First-principles data

When NiNbO$_4$ (I4$_1$md, No. 109) is calculated with PBEsol, the elastic Debye temperature θ$_D$ is 585.6 K.
We ran LDA on MgAgCl$_3$(10-10) surface (P-31m, No. 162) (22.7 Å film) (remark: doubtful: it includes the strain energy of another functional's geometry) and found that its specific surface energy is 0.5 J m-2.
We ran PBEsol on Sr$_5$InGe$_2$ (Fmmm, No. 69) and found that its electronic DOS in a window of about ±0.4 eV centered on the Fermi energy is 0.759 states/eV per atom.
When InB2NSb2 (Cm) is calculated with r2SCAN (remark: doubtful: the average over energy may be far from the value at the Fermi level itself, and can even change the other way), the electronic DOS in a window of about ±0.4 eV centered on the Fermi energy is 0.083 states/eV per atom.
We ran r2SCAN+SOC on Zr substituting for Sc in LaSc2Ga2 (I4/mmm) (1 in 10) (remark: doubtful: it includes the strain energy of another functional's geometry) and found that its substitution energy E$_{sub}$ is 0.4 eV.
We ran LDA on Cu2CdGeS4 (I-42m) and found that its calculated band gap is 0.4 eV. Measurements on Cu2CdGeS4 (orthorhombic wurtzite-like, Pmn21) find a band gap of 2.05 eV (quoted from earlier experiment).
When B substituting for Cu in chalcopyrite CuAlSe2 (1 in 8) is calculated with MACE-MPA-0 (machine-learned potential), the substitution energy E$_{sub}$ is 3.3 eV.
We ran r2SCAN on Y$_3$Ru$_2$Au(110) surface (P4/mmm, No. 123) (4.8 Å film) and found that its specific surface energy is 1.3 J m-2.
We ran BEEF-vdW on La$_2$Ni$_2$Ga (C2/c, No. 15) and found that its calculated band gap is 0.0 eV.
When CoPd$_3$Ni$_4$(100) surface (I4/mmm, No. 139) (7.4 Å film) is calculated with HISS (remark: doubtful: it includes the strain energy of another functional's geometry), the specific surface energy is 1.3 J m-2.
When MoPd$_3$(10-10) surface (R-3m, No. 166) (7.9 Å film) is calculated with PBEsol, the specific surface energy is 2.2 J m-2.
We ran PBEsol on ScAl$_4$As$_3$Se$_3$ (Pmm2, No. 25) and found that its bulk elastic modulus is 42 GPa.
When Li$_2$ZnSi(0001) surface (P6$_3$/mmc, No. 194) (4.1 Å film) is calculated with MS-PBEl (remark: doubtful: it includes the strain energy of another functional's geometry), the specific surface energy is 0.4 J m-2.
When $\mathrm{Li_{Ti}}$ in 1T-titanium(IV) sulfide (1 in 9) is calculated with rVV10, the electronic DOS in a window of about ±0.4 eV centered on the Fermi energy is 0.363 states/eV per atom.
When $\mathrm{O_{i}}^{0}$ in ordered InAs$_{0.4}$Sb$_{0.6}$ (C2/m, No. 12) (30-atom cell, from the pure elements) is calculated with r2SCAN, the defect formation enthalpy ΔH$_f$ is -1.8 eV.
When a thin film exposing the (001) face of Ti$_2$Nb (about 13 Å thick, with Zr for the outermost Ti) is calculated with PBEsol+SOC, the electronic DOS in a window of about ±0.2 eV centered on the Fermi energy is 1.546 states/eV per atom.
When Sr2SnBiO6 (Fm-3m) is calculated with OFR2, the electronic DOS in a window of about ±0.4 eV centered on the Fermi energy is 0.103 states/eV per atom.
When IrAl$_3$ (P6$_3$/mmc, No. 194) is calculated with MS-PBEl, the electronic DOS in a window of about ±0.4 eV centered on the Fermi energy is 0.226 states/eV per atom.
We ran LDA on a neutral Co interstitial in Sc3CoAl5 (Amm2) (36-atom cell, from the pure elements) (remark: doubtful: it includes the strain energy of another functional's geometry) and found that its defect formation enthalpy ΔH$_f$ is 0.2 eV.
We ran PBEsol on a sheet of P2WO8 (P-3m1) (1 layer) and found that its IP is 9.7 eV.
When Ta$_2$NbW$_2$Mo$_4$ (C2/m, No. 12) is calculated with EV93, the electronic DOS in a window of about ±0.4 eV centered on the Fermi energy is 0.476 states/eV per atom.
When vanadium incorporated on the molybdenum sublattice (next to 6 S) in Mo3ReS6Se2 (Imm2) (1 in 6) is calculated with LDA, the electronic DOS in a window of about ±0.4 eV centered on the Fermi energy is 0.281 states/eV per atom.
We ran PBEsol on PdSnS (P2$_1$3, No. 198) and found that its G$_{VRH}$ is 48.73 GPa, its polycrystalline Young's modulus (Hill) is 127.7 GPa, its C$_{11}$ is 190.8 GPa, its C$_{12}$ is 72.59 GPa, its C$_{44}$ is 42.80 GPa and its Poisson's ratio from the Hill-averaged bulk and shear moduli is 0.310.
When $\mathrm{As_{O}}$ in delafossite silver aluminum oxide (R-3m, No. 166) (1 in 14) is calculated with vdW-DF2, the calculated width of the largest electronic gap close to E$_F$ is 0.491 eV and the calculated electronic gap between occupied and empty levels is 0.000 eV. Measurements on undoped AgAlO2 (3-layer polytype, R-3m) find a band gap of 3.2 eV (powder, diffuse reflectance).